Calculated properties

Within DFT-HSE06, silver orthoarsenate (P4̄3n, No. 218) is found to have a calculated smallest valence-to-conduction band separation at the same k-point of 1.38 eV and a calculated Eg^SOC of 1.22 eV. In experiments on it, the optical gap is 1.55 eV (from a Tauc plot for direct transitions, at an unstated temperature, by diffuse reflectance, on a powder) and the band gap is 1.6 eV (powder).
CaSe₂ (Pa3̄, No. 205) was studied in DFT-HSE06, where its calculated smallest valence-to-conduction band separation at the same k-point equals 3.16 eV.
BeInAsTe (R3m, No. 160) was studied in DFT-HSE06, where its calculated smallest valence-to-conduction band separation at the same k-point equals 1.63 eV.
Within HSE06+D3, WMoTe2Se2 (P-6m2) is found to have a calculated smallest valence-to-conduction band separation at the same k-point of 1.35 eV, a calculated Eg^SOC of 0.99 eV, a density ρ of 9.20 g/cm^3 and a decomposition energy (negative if stable) of 29 meV atom⁻¹.
Au7InGa3Rh3O14 (R3) was studied in DFT-HSE06, where its calculated smallest valence-to-conduction band separation at the same k-point equals 2.26 eV and its calculated Eg^SOC equals 1.59 eV.
Mg₂CdZnSe₄ (I4̄2m, No. 121) was studied in DFT-HSE06, where its calculated smallest valence-to-conduction band separation at the same k-point equals 2.72 eV.
Within DFT-HSE06, Mn₂Ga₂S₅ (P3̄m1, No. 164) is found to have a calculated smallest valence-to-conduction band separation at the same k-point of 1.79 eV. Experiment gives it a smallest direct gap of 1.92 eV (powder, diffuse reflectance).
Within DFT-HSE06, aluminium antimonate (Pbcn, No. 60) is found to have a calculated smallest valence-to-conduction band separation at the same k-point of 3.34 eV.
Within DFT-HSE06, CsHgGaSe3 (C2/c) is found to have a calculated smallest valence-to-conduction band separation at the same k-point of 1.95 eV.
LiNbO3-type zinc metatitanate was studied in HSEsol, where its calculated smallest valence-to-conduction band separation at the same k-point equals 4.64 eV, its density ρ equals 5.38 g/cm^3 and its decomposition energy (negative if stable) equals 40 meV atom⁻¹. Experimentally, ZnTiO3 (R-3) has a band gap of 3.1 eV and a density of 5.16 g/cm³.
MgMn₂Se₂S (P3m1, No. 156) was studied in DFT-HSE06, where its calculated smallest valence-to-conduction band separation at the same k-point equals 3.12 eV.
Within DFT-HSE06, Al2SbAs (I-42d) is found to have a calculated smallest valence-to-conduction band separation at the same k-point of 1.83 eV.